PET-MAD-S 1.6 (machine-learned potential) gives geikielite (MgTiO$_3$) [#148] (-1.5% uniaxial strain parallel to [0001]) a volume of 10 Å³ per atom. In experiments on unstrained MgTiO3 (R-3), the volume is 10.25 Å³/atom (diffraction).
rVV10 predicts that C$_4$O$_6$ [#14] (external pressure of 4 GPa) has a volume of 10 Å³ per atom.
PET-OMat-S (machine-learned potential) predicts that tetragonal Na2TlPSe4 [I-42m, tetragonal] (at 2 GPa) has a volume of 27 Å³ per atom.
DFT (PBEsol) predicts that LaIr2B2N [I4/mmm] (-0.8% uniaxial strain along [001]) has a volume of 13 Å³ per atom.